rev-vdW-DF2 predicts that In(OH)3 in R-3 has a formation enthalpy of -1.30 eV atom⁻¹. Measurements on In(OH)3 (Im-3) find a formation enthalpy of -895 kJ/mol (298 K).
PBE+U predicts that ilmenite FeTiO3 has an aggregate shear modulus of 57.0 GPa, an E (polycrystalline average) of 153 GPa and an isotropic transverse contraction ratio of 0.343.
LDA gives zinc-blende CdS in F-43m a formation enthalpy of -0.63 eV atom⁻¹. As measured, it has a formation enthalpy of -148 kJ/mol (give or take 0.022, at 298 K, by oxide melt solution calorimetry).
PBEsol gives SmAlO3 in Pnma a high-frequency relative permittivity of 4.42.
rev-vdW-DF2 gives pyrochlore Y2Ti2O7 in Fd-3m a calculated minimum vertical gap between the valence and conduction bands of 2.84 eV.
r²SCAN+D3 predicts that CaWO4 in I4_1/a (remark: the highest of several in any direction) has a wavenumber of the LO mode at the zone centre of 907 cm^-1.
MACE-MPA-0 (a learned potential that was trained on PBE), at its own relaxed structure and not DFT's predicts that FeB-type LaSi has a volume of 25.2 Å3/atom. As measured, it has a volume of 25.16 Å³/atom (diffraction).
B3LYP predicts that cubic elpasolite Cs2KMnF6 has a magnetization M of 0.40 μB/atom.
r²SCAN0 gives marcasite-type CrSb2 a spin moment per Cr atom of 3.60 μ_B. When it is measured, the ordered moment is 1.9 μB (orthorhombic marcasite, for Cr, neutron diffraction).
r²SCANh predicts that Mn3Ta2O8 in I4_1/a (remark: in its own antiferromagnetic order) has a magnetization M of 0.00 μB/atom.
RPBE predicts that Ce3Ga3Ge2O10S3 in P-62c has an a-axis lattice constant of 10.349 Å and a lattice parameter c of 7.531 Å.
G0W0 from r²SCAN gives GaAs (r²SCAN-relaxed geometry) a calculated minimum vertical gap between the valence and conduction bands of 1.45 eV. Experiment gives GaAs (F-43m) a band gap of 1.43 eV (zincblende).